With SG4, we obtain for Ca2LuAu7P3 in I-4m2 a ΔE<sub>f</sub> of -0.5 eV atom⁻¹.
Calculations on Rb2PdPtO4 in Amm2 (+2.4% biaxial strain in the (100) plane) with r2SCAN yield a unit cell dimension a of 5.958 Å, a lattice parameter b of 4.886 Å, a cell parameter along the c axis of 12.34 Å, a mass per unit volume of 4.960 g/cm^3, a mean nearest-neighbour (NN) spacing of 2.200 Å and a shortest center-to-vertex distance in the O coordination polyhedron of 1.965 Å.
With r2SCAN+D3(BJ), we obtain for orthorhombic SnO in Pmn2<sub>1</sub> (remark: doubtful) a lattice parameter b of 5.743 Å and a cell parameter along the c axis of 4.042 Å.
Calculations on rhombohedral ReB<sub>3</sub> in R-3m (under biaxial strain of +1.5% in the (0001) plane) with PBEsol yield a cell volume per atom of 9 Å3/atom.
With PET-OMat-S (machine-learned potential), we obtain for tetragonal CrRePt<sub>6</sub> in P4/mmm a cell volume per atom of 15 Å3/atom.
With r2SCAN, we obtain for gahnite (ZnAl<sub>2</sub>O<sub>4</sub>) (+1% strain applied along the [110] axis) a cell volume per atom of 9 Å3/atom. As measured, unstrained ZnAl2O4 (Fd-3m) has a volume of 9.46 Å³/atom (diffraction).
Calculations on YScTi2V2Ir4 in C222 (-4.5% biaxial strain in the (001) plane) with r2SCAN yield a longest V bond length in the first coordination shell of 2.450 Å and a strain perpendicular to the (001) plane of 5.580 %.
Calculations on CoRuZrSi2 in F222 with PBEsol yield a cell volume per atom of 14 Å3/atom.
Calculations on rhombohedral Lu<sub>2</sub>SnSe in R-3m with HISS (remark: without LO-TO splitting) yield a maximum zone-center phonon frequency (no LO-TO splitting) of 172 cm⁻¹.
With r2SCAN, we obtain for monoclinic TaTi<sub>2</sub>W<sub>3</sub>Al<sub>2</sub> in C2 an average Ti-site bond length (14 nearest neighbors) of 2.938 Å.
With r2SCAN, we obtain for half-Heusler ErNiSb in F-43m (under biaxial strain of -1% in the (110) plane) a mean density of states in a window of roughly ±0.2 eV centred on E<sub>F</sub> of 1.946 states/eV per atom, a ⟨v<sub>F</sub>⟩ of 0.160 10⁵ m/s, a spin polarization near the Fermi level of -99.20 %, a maximum local spin moment of 2.948 μ_B, a strain energy E<sub>s</sub> of 2.539 meV per atom and an average in-plane normal stress (+ tensile, − compressive) of -2.092 GPa.
Calculations on tetragonal ordered Si<sub>0.5</sub>Sn<sub>0.5</sub> in P4<sub>1</sub>22 (strained +5.4% in shear between [100] and [001]) with WC yield a computed energy gap of 0.0 eV.
Calculations on C7H7BrN2S in P-1 (at 2 GPa) with rVV10 (remark: doubtful) yield an electron band mass of 2.37 m_e.
With MEAM (force field), we obtain for hcp Ni (-1.5% strain applied along the [0001] axis) a cell volume per atom of 11 Å3/atom. In experiments on unstrained Ni (Fm-3m), the volume is 10.94 Å³/atom (293 K, diffraction).
Calculations on CClN in I4mm (at 4 GPa) with optB88-vdW (remark: without LO-TO splitting) yield a maximum zone-center phonon frequency (no LO-TO splitting) of 2190 cm⁻¹. In the lab, CClN (Pmmn) at ambient pressure shows a highest zone-centre phonon of 2210 cm⁻¹ (polycrystal, 78 K, Raman).
Calculations on monoclinic TiV<sub>3</sub>Mn<sub>4</sub> in C2/m with PBEsol yield a ΔE<sub>f</sub> of -0.3 eV atom⁻¹.
Calculations on Ca2MnI6 in P-31m (at 1 GPa) with DSH yield a maximum local spin moment of 4.678 μ_B.
Calculations on orthorhombic Mn<sub>3</sub>B<sub>4</sub> in Immm (under biaxial strain of -2.4% in the (100) plane) with r2SCAN yield a magnetic moment of 0.9 Bohr magnetons per atom.
With r2SCAN+D3(BJ), we obtain for trigonal ordered In<sub>0.125</sub>Ga<sub>0.875</sub>Se<sub>0.875</sub>S<sub>0.125</sub> in P3m1 (at a pressure of 1.5 GPa) a computed energy gap of 1.3 eV.
Calculations on Pd3Al5 in Pmmm with MACE-MPA-0 (machine-learned potential) yield a ΔE<sub>f</sub> of -0.6 eV atom⁻¹.
With PBEsol, we obtain for orthorhombic Sr<sub>2</sub>Rh<sub>2</sub>Ru in Immm a ΔE<sub>f</sub> of 0.0 eV atom⁻¹.
With B3PW91, we obtain for WOBr4 in I4 (-2.25% biaxial strain in the (001) plane, other dimensions held) a computed energy gap of 2.0 eV.
Calculations on tetragonal Pb<sub>4</sub>MnSe<sub>2</sub>Te<sub>3</sub> in I4mm (under biaxial strain of -2.4% in the (001) plane) with PBEsol+DMFT (remark: not the ground state) yield a largest lasting magnetic moment of any d shell in the paramagnetic regime of 4.837 μ_B and a largest unscreened (instantaneous) d-shell local moment of 4.855 μ_B.
Calculations on monoclinic Si<sub>2</sub>H<sub>2</sub>Cl<sub>4</sub> in P2<sub>1</sub>/c (+1.5% uniaxial deformation along [001], cell otherwise fixed) with LAK (remark: doubtful) yield a reciprocal of the direction-averaged inverse hole effective mass of 6.684 m_e.